We ran PBEsol+D3 on rhombohedral InGa₅As₆ (R3) (using the InGa₅P₆ cell parameters) and found that its electron effective mass is 0.12 electron masses.
We ran DFT-PBEsol on Al4SbAs3 (P-43m) and found that its hole mass (harmonic mean over directions) is 0.197 m_e, its shear modulus (Hill average) is 36.05 GPa, its Young's modulus (Hill average) is 91.61 GPa, its elastic constant C11 is 99.48 GPa and its elastic constant C12 is 50.09 GPa.
When tetragonal Ba₂ZrSnO₆ (P4/mmm) is calculated with DFT-PBE, the volume is 14.8 Å³ per atom.
When rhombohedral TiTaCN (R3m) is calculated with PW91, the volume is 10.6 Å³ per atom.
When clinoenstatite-type MgGeO₃ is calculated with PBE0@PBE, the theoretical band gap is 5.28 eV. Experiment gives MgGeO3 (Pbca) an optical gap of 5.68 eV (polycrystal, 295 K, diffuse reflectance).
We ran DFT-PBE on rhombohedral ZrSiC₂ (R3m) and found that its lattice constant a is 3.314 Å, its lattice constant c is 16.98 Å, its density is 4.419 g/cm³, its mean distance to the nearest neighbour is 1.983 Å, its shortest distance from C to its first shell of neighbours is 1.904 Å and its longest distance from C to its first shell of neighbours is 2.260 Å.
When trigonal LaLuAl₂O₆ (P3̄m1) is calculated with SevenNet-0 (machine-learned potential), the formation energy is -3.21 eV per atom.
When an atomically thin sheet of Hf₂ZrTiN₄Br₄ (ε_biax = +2.25% in plane) is calculated with DFT-HSE06, the theoretical smallest direct gap is 2.344 eV.
When Mo2S3Se (P21/m) (+1.5% uniaxial strain along [010]) is calculated with PET-OMat-S+D3(BJ) (machine-learned potential), the energy relative to the unstrained cell is 2.162 meV/atom and the uniaxial stress, positive in tension is 2.555 GPa.
When BiAsO4 (Cmmm) is calculated with MACE-MPA-0 (machine-learned potential), the lowest optical phonon at the zone centre (negative if imaginary) is 49.35 cm⁻¹.
We ran AM05 on a sheet of VSe2 (remark: doubtful) and found that its density of states within about 0.2 eV of the Fermi level is 0.643 states/eV per atom and its largest spin moment on one atom is 0.416 μB.
We ran HSE06@PBE on thortveitite-type In2Ge2O7 (C2/m) (at 3 GPa) and found that its theoretical band gap is 3.60 eV. Experimentally, In2Ge2O7 (C2/m) at ambient pressure has a band gap of 4.43 eV.